Computed values

Sr2GaAl2Ge (space group Pmm2), +1.5% biaxial strain in the (100) plane, other dimensions held; PW91; calculated band gap 0.0 eV
PbTiO₃ (space group Amm2); GW (G0W0 from PBE); calculated band gap 3.4 eV
S (space group P3121); MS2; calculated band gap 3.2 eV [measured: S (Fddd): band gap 2.5 eV]
monoclinic BaBiO₃ (space group C2/m), +2.25% shear, axes [010] and [001]; DFT-LDA; calculated band gap 0.0 eV
ordered Cd₀.₂Zn₀.₈Se (space group I4̄m2), -3% strain along [001], no Poisson relaxation; DFT (PBE); calculated band gap 1.0 eV [measured: Cd0.2Zn0.8Se (alloy, zincblende, F-43m): band gap 2.37 eV (film, 300 K, spectroscopic ellipsometry)]
MoSeTe (space group P3̄m1); GW (G0W0 from PBE); calculated band gap 0.8 eV
Zn₃As₂ (space group P4₂/nmc); DFT (PBE); calculated band gap 0.0 eV [measured: Zn3As2 (I41/acd): band gap 1.0 eV]
Sr₂ScBiO₆ (space group P4/mmm); DFT (PBEsol); calculated band gap 0.0 eV
ZnAl₆SiN₈ (space group Pm), -0.75% equibiaxial strain in (010); r2SCAN meta-GGA; calculated band gap 4.0 eV
InGa₅N₆ (space group Cm); SCAN; calculated band gap 1.5 eV
Zr₂TiSnS₈ (space group P2/m), +1.5% strain applied along the [100] axis; PBE+D3(BJ); calculated band gap 0.0 eV
rock-salt GaN (space group Fm3̄m); HSE06 hybrid DFT; calculated band gap 1.9 eV [measured: GaN (adamantine): band gap 3.4 eV (300 K)]
VWC₂ (space group P6̄m2); rSCAN; calculated band gap 0.0 eV
ZrGeO₄ (space group P4̄m2); WC; calculated band gap 1.0 eV
Ba3SrSi8 (space group Cmmm), +0.8% biaxial strain in the (001) plane; DFT (PBE); calculated band gap 0.0 eV
ZrSi₂N₄ (space group R3m), +1.2% equibiaxial strain in (0001); r2SCAN meta-GGA; calculated band gap 2.6 eV
PtAuIn₂Ge₂ (space group R3̄m), lattice fixed to that of PtAuHg₂Ge₂; RPBE; calculated band gap 0.0 eV
marcasite-type FeP₂ (space group Pnnm), +3% equibiaxial strain in (001); HSE06 hybrid DFT; calculated band gap 1.7 eV [measured: unstrained FeP2 (C18, Pnnm): band gap 0.4 eV]
ordered Zr₀.₅Ti₀.₅N (space group P3̄m1); MS2; calculated band gap 0.0 eV
Nb₄As₂O (space group P6̄m2); DFT (PBEsol); calculated band gap 0.0 eV
HgCdSTe (space group P3m1), +1.5% strain along [112̄0], no Poisson relaxation; PBE+D3(BJ) (remark: doubtful: the gap is so narrow that the bands may be crossed or inverted); calculated band gap 0.0 eV
Bi₂IrCoO₆ (space group P4mm); HSE06 hybrid DFT; calculated band gap 0.0 eV
HfPtSe2Te2 (space group P2/m); DFT-LDA; calculated band gap 0.0 eV
ZnGeN₂ (space group R3̄m); HSE06@PBE; calculated band gap 1.8 eV [measured: ZnGeN2 (orthorhombic, Pna21): band gap 3.3 eV (direct)]